Simulation summary

With PET-MAD-S 1.6 (machine-learned potential), we obtain for cubic Al4Sb3As (P-43m) a volume of 27.8 Å³/atom.
With PET-OMAD-S+D3(BJ) (machine-learned potential), we obtain for monoclinic Si2GeS6 (C2) a volume of 20.4 Å³/atom.
Calculations on ScInGe2O7 (C2) with MACE-MPA-0 (machine-learned potential) yield a volume of 13.2 Å³/atom.
With rigid-ion Morse (force field), we obtain for Al4GeO8 (C2/m) a volume of 9.6 Å³/atom.
With PBE, we obtain for rhombohedral SnSiGe2 (R3m) a volume of 25.8 Å³/atom.
Calculations on hexagonal AlInS3 (P6_3/mmc) with PET-OMAD-S (machine-learned potential) yield a volume of 20.4 Å³/atom.
Calculations on cubic Na3OCl (Pm-3m) with PBEsol yield a volume of 18.0 Å³/atom. As measured, it has a volume of 18.18 Å³/atom (diffraction).
Calculations on tetragonal Ru2NbTi (P4/mmm) with PET-OMat-S (machine-learned potential) yield a volume of 15.3 Å³/atom.